Simulation summary

1. CeRh2Si [Cmcm]: GGA-PBE max. atomic moment 0.47 μB, saturation magnetic polarisation Js 0.08 T, Fermi-level spin polarization magnitude 63 %, magnetic energy difference ΔE = E_other − EFM (lowest-energy other order) 2 meV per magnetic atom
2. CrTi2O6 [C2/c]: GGA-PBE max. atomic moment 1.66 μB, magnetic energy difference ΔE = E_other − EFM (lowest-energy other order) 1.1 meV per magnetic atom
3. GaCr3MoSe8 [Cm]: GGA-PBE max. atomic moment 2.07 μB, saturation magnetic polarisation Js 0.13 T, magnetic energy difference ΔE = E_other − EFM (lowest-energy other order) -34 meV per magnetic atom
4. CuMnVO4 [Cmcm]: r2SCAN+U max. atomic moment 4.22 μB, saturation magnetic polarisation Js 0.00 T, magnetic energy difference ΔE = E_other − EFM (lowest-energy other order) -7 meV per magnetic atom
5. Fe2O3 [Ia-3]: r2SCAN+U max. atomic moment 3.97 μB, saturation magnetic polarisation Js 0.00 T, magnetic energy difference ΔE = E_other − EFM (lowest-energy other order) -126 meV per magnetic atom; vs expt.: ordered moment 4.02 μB (for Fe, 10 K, neutron powder diffraction); Fe2O3 (γ, cubic spinel structure, Fd-3m): saturation magnetisation 0.503 T (powder)
6. Ca2FeMoO6 [P21/c]: r²SCAN max. atomic moment 3.72 μB, saturation magnetic polarisation Js 0.41 T, Fermi-level spin polarization magnitude 100 %, magnetic energy difference ΔE = E_other − EFM (lowest-energy other order) 37 meV per magnetic atom; vs expt.: ordered moment 4 μB (for Fe, neutron diffraction), net moment 0.36 μB/atom (give or take 0.1, with Fe on 4% of the Mo sites, at 5 K, by SQUID magnetometry, on a polycrystal)
7. V2CrC2 [Cmcm]: r²SCAN max. atomic moment 0.61 μB, saturation magnetic polarisation Js 0.00 T, Fermi-level spin polarization magnitude 0.0 %, magnetic energy difference ΔE = E_other − EFM (lowest-energy other order) -6 meV per magnetic atom
8. LiMnNiSi [F-43m]: r²SCAN max. atomic moment 3.64 μB, saturation magnetic polarisation Js 1.00 T, Fermi-level spin polarization magnitude 100 %, magnetic energy difference ΔE = E_other − EFM (lowest-energy other order) 245 meV per magnetic atom